{"formula": "MgNi2RhN", "sg": "P4/mmm, no. 123", "xc": "r2SCAN", "Bader volume averaged over Mg sites [Å3]": 5.3, "Bader volume averaged over Ni sites [Å3]": 13.0, "Bader volume averaged over Rh sites [Å3]": 18.9, "Bader volume averaged over N sites [Å3]": 7.8}
{"formula": "SrCa2Ag9", "sg": "R-3m, no. 166", "xc": "r2SCAN", "Bader volume averaged over Sr sites [Å3]": 20.2, "Bader volume averaged over Ca sites [Å3]": 15.3, "Bader volume averaged over Ag sites [Å3]": 23.3}
{"formula": "VRh", "sg": "Cmmm, no. 65", "xc": "r2SCAN", "volume dependence of the magnetic moment, ∂ln m/∂ln V": 12.1, "bulk modulus [GPa]": 223}
{"formula": "BaRhIrGe2", "sg": "I-4m2, no. 119", "xc": "r2SCAN", "absorption cross section per unit volume of a small sphere in water from 400 to 700 nm [μm²/μm³]": 17, "absorption cross section per unit volume of a small sphere in water from 700 to 1350 nm [μm²/μm³]": 5.5}
{"formula": "Ti4RhCu", "sg": "Cmmm", "xc": "r2SCAN", "E_f [eV per atom]": -0.38}
{"formula": "Bi2O2(TeO3)", "sg": "Aem2, no. 39", "lab value": "band gap 3.21 eV", "xc": "HSE06", "calculated lowest direct bandgap [eV]": 3.14, "calculated E_g (with SOC) [eV]": 3.07, "calculated smallest same-k valence-to-conduction gap with SOC [eV]": 3.07}
{"formula": "Ba3In2O4S2", "sg": "I4/mmm, no. 139", "xc": "r2SCAN", "ratio of bulk modulus to shear modulus": 2.06, "v_l [km s⁻¹]": 4.59, "speed of sound (transverse waves) [km s⁻¹]": 2.49, "Debye sound velocity v_D [km s⁻¹]": 2.78, "Debye temp. [K]": 304, "κ_ph,min [W/(m K)]": 0.72}
{"formula": "1T-zirconium ditelluride", "sg": "P-3m1, no. 164", "xc": "r2SCAN+rVV10", "interband part of Im ε(ω) at a photon energy of 3 eV": 5.8, "interband part of Im ε(ω) at a photon energy of 5 eV": 9.3}
{"formula": "MnTeO3 (manganese tellurite)", "sg": "Pnma, no. 62", "xc": "HSE06", "calculated energy band gap [eV]": 3.99}
{"formula": "CrTa2O6", "sg": "C2/m, no. 12", "xc": "r2SCAN+U", "calculated lowest direct bandgap [eV]": 1.60, "calculated E_g (with SOC) [eV]": 1.58}
{"formula": "CaZn3Ga2", "sg": "Immm, no. 71", "xc": "r2SCAN", "g(E_F) [per eV per atom]": 0.24}
{"formula": "YScIr2", "sg": "P4/mmm, no. 123", "xc": "r2SCAN", "shear modulus [GPa]": 59.5, "elastic modulus (E) [GPa]": 159, "negative ratio of transverse to axial strain": 0.33, "calculated density [g/cm^3]": 11.8, "bulk modulus [GPa]": 156, "elastic anisotropy (universal index)": 0.34}